First-principles data

DFT (PBEsol) run on Te in Pm-3m, at 1 GPa finished: electronic density of states near the Fermi level (within about 0.2 eV) = 0.538 states/eV per atom, ⟨vF⟩ = 16.27 10⁵ m/s
DFT (PBEsol) run on Rb2AgSbO4 in P2_1/m, on the lattice of Rb2AgAsO4 (remark: doubtful) finished: reciprocal of the direction-averaged inverse hole effective mass = 1.811 m0
DFT (LDA) run on Ag3Cu3Sn2 in Amm2, +0.8% biaxial strain in the (001) plane finished: electronic density of states near the Fermi level (within about 0.2 eV) = 0.267 states/eV per atom
GW (G0W0 from LDA) run on cubic barium metastannate finished: calculated minimum direct band gap = 2.911 eV; vs lab value: smallest direct gap = 3.5 eV (single crystal, onset of direct absorption, approximate, ellipsometry)
HSE06@PBE run on GaAlN2 in P4/mmm finished: calculated band gap Eg = 2.13 eV
DFT (PBEsol) run on beta-quartz silicon(IV) oxide finished: electron band mass = 0.52 m0; vs lab value: SiO2 (amorphous): electron mass = 0.5 m_e (film, tunnelling effective mass, thermally grown thin oxide, Fowler-Nordheim tunnelling)
r²SCAN+rVV10 run on PbWS2Se2 in P2/m (remark: doubtful) finished: electronic density of states near the Fermi level (within about 0.2 eV) = 0.281 states/eV per atom
PET-OMat-S (machine-learned potential) run on TiMoGe in P-62m finished: c44 = 73.79 GPa, polycrystalline Poisson's ratio ν (Hill average) = 0.333, speed of sound (longitudinal, polycrystalline) = 5.799 km/s, transverse sound velocity vt of the polycrystalline aggregate = 2.900 km/s, elastic Debye temperature θD = 385.2 K
PBEsol+D3(BJ) run on wurtzite indium mononitride in P6_3mc (remark: without LO-TO splitting) finished: ω_max(Γ) = 568 1/cm; vs lab value: InN (F-43m): highest zone-centre phonon = 457 cm⁻¹ (film, Raman scattering)
DFT (LDA) run on Ti4Si3Ge in Cmmm finished: electronic density of states near the Fermi level (within about 0.2 eV) = 0.568 states/eV per atom
DFT (PBEsol) run on KFe2BiAs in I4mm, +2.25% biaxial strain in the (100) plane finished: c = 17.14 Å, ρ_calc = 6.759 g/cm3, average distance from each atom to its closest neighbor = 2.612 Å, min. Fe–1NN distance = 2.362 Å, longest center-to-vertex distance in the Fe coordination polyhedron = 2.695 Å, out-of-plane strain normal to (100) = -4.204 %
PET-MAD-S 1.6 (machine-learned potential) run on AlBAs2 in Cm finished: volume per atom = 19.4 A^3/atom
DFT (PBE) run on Ba3HfSn2O9 in P4/mmm finished: calculated minimum direct band gap = 1.486 eV
MACE-MPA-0+D3(BJ) (machine-learned potential) run on H4SnN2F2 in C2/m, +1.5% shear strain between [001] and [010] finished: strain energy per atom = -0.027 meV per atom, shearing stress = -0.054 GPa
DFT (r2SCAN) run on NbCoCu in Imma finished: electronic density of states near the Fermi level (within about 0.2 eV) = 0.981 states/eV per atom, spin polarization ratio near the Fermi energy = 4.99 %, maximum site-projected spin moment = 1.413 μ_B
GFN1-xTB (tight binding) run on In5GaP6 in P3m1 finished: GH = 27.09 GPa, Hill-averaged Young's modulus = 71.84 GPa, c11 = 105.2 GPa, c12 = 51.21 GPa, c13 = 43.63 GPa, c33 = 134.5 GPa
SevenNet-l3i5 (machine-learned potential) run on Sr2AlBiO6 in P4/mmm finished: lowest optical phonon frequency at Γ (imaginary shown as negative) = -81.90 1/cm
DFT (r2SCAN) run on LaYPt4Si4 in Cmmm, +1% uniaxial strain along [100], other dimensions held finished: average distance from each atom to its closest neighbor = 2.590 Å, min. Pt–1NN distance = 2.411 Å, longest center-to-vertex distance in the Pt coordination polyhedron = 2.750 Å
DFT (LDA) run on PbAl2ZrO6 in R32 finished: volume per atom = 10.1 A^3/atom
DFT (PBEsol) run on Ti2SnGeO8 in Cmm2 finished: direction-averaged optical dielectric constant = 6.094, orientationally averaged refractive index in the long-wavelength limit = 2.469
PET-OMat-S (machine-learned potential) run on Be3MgS3Se in R3m finished: B0 = 73 GPa
DFT (PBEsol) run on TaZrCN in P3m1, +1.2% uniaxial strain along [1-100] finished: volume per atom = 11.8 A^3/atom
DFT (PBEsol) run on Al4P3As in Cm finished: calculated minimum direct band gap = 1.605 eV
DFT (PBE) run on berlinite (aluminium orthophosphate) in P3_121, at 10 GPa finished: reciprocal of the direction-averaged inverse hole effective mass = 3.843 m0